DFT results

We ran PET-MAD-S 1.6 (machine-learned potential) on fluorite CdF2 [Fm-3m] and found that its volume is 13.0 Å³/atom. As measured, it has a volume of 13.03 Å³/atom (diffraction).
When Ge₃CSi₄O₁₆ [C2] is calculated with r2SCAN, the volume is 13.3 Å³/atom.
When the (11-20) surface of wurtzite GaSb [P63mc] (6.5 Å film) is calculated with PBEsol, the ionization potential is 4.95 eV. Measurements on GaSb (F-43m) find an ionisation energy of 4.76 eV.
When Co₂NiSi₆ [Immm] is calculated with PBE, the density of states within about 0.4 eV of the Fermi level is 0.244 states/eV per atom.
We ran r2SCAN on Ti₂VN₃ [I4/mmm] and found that its volume is 9.3 Å³/atom.
When Sn_P in hexagonal Li₃P ((0001)-oriented, in-plane biaxial strain of +2%, 1 of 18 sites doped) is calculated with PBEsol, the substitution energy is 2.18 eV.
When PbSi₃GeC₅ [R3m] is calculated with r²SCAN+rVV10 (remark: doubtful: it includes the strain energy of another functional's geometry), the energy of mixing from PbSi4C5 and PbGe4C5 in the R3m structure is 2.863 meV/atom.
We ran PBEsol on MnFeGa₂F₁₀ [C2/m] and found that its largest spin moment on one atom is 4.645 μB.
When In substituting for Ga in SrGaAl2Si [P-3m1] (1 in 8) is calculated with r2SCAN, the lattice constant a is 4.178 Å, the lattice constant c is 15.54 Å, the mean distance from the doped site to its 4 nearest neighbours is 2.777 Å and the change in volume per atom is 1.124 %.
We ran PBEsol on the (110) facet of CoMn [Pm3̄m] (9.9 Å thick film) and found that its mean distance to the nearest neighbour is 2.376 Å, its distance between the film's outermost nuclei is 8.025 Å and its shortest distance between two atoms is 2.306 Å.
We ran PBE on I substituting for Se in MnSe [R-3m] (1 in 14) (remark: doubtful) and found that its net spin moment of the cell is 0.002 μB and its largest spin moment on one atom is 4.146 μB.
When S substituting for Cl in Rb2Cs2PCl [R-3m] (1 in 4) is calculated with PBE, the lattice constant a is 5.876 Å, the lattice constant c is 28.55 Å, the mean distance from the doped site to its 8 nearest neighbours is 3.566 Å and the change in volume per atom is -1.803 %.